First-principles data

crystal; space group; system; functional; calculated Eg (direct) [eV]; experiment
Cd4SSeTe2; P3m1; +2% uniaxial strain along [0001]; HSE06; 0.605; -
Mg5Zn2O7; Immm, orthorhombic; -; rSCAN; 3.546; -
Cs2LiLaCl6; P4/mmm; -3% biaxial strain in the (001) plane; r2SCAN0; 6.000; -
GeSi2N4; P2_1/m, monoclinic; -; r²SCAN; 4.446; -
2H delafossite AgAlO2; -; +1.5% biaxial strain in the (0001) plane; GW (G0W0 from PBEsol); 3.772; -
ordered PbS0.5Se0.5; P4/nmm, tetragonal; -0.8% uniaxial strain along [001]; r²SCAN; 0.626; unstrained PbS0.5Se0.5 (alloy, Fm-3m): band gap = 0.33 eV (300 K)
Zn4SnS6; Cc; -; HSE06@PBE; 2.200; -
Na2H2OSe; Pm, monoclinic; -; r²SCAN; 3.318; -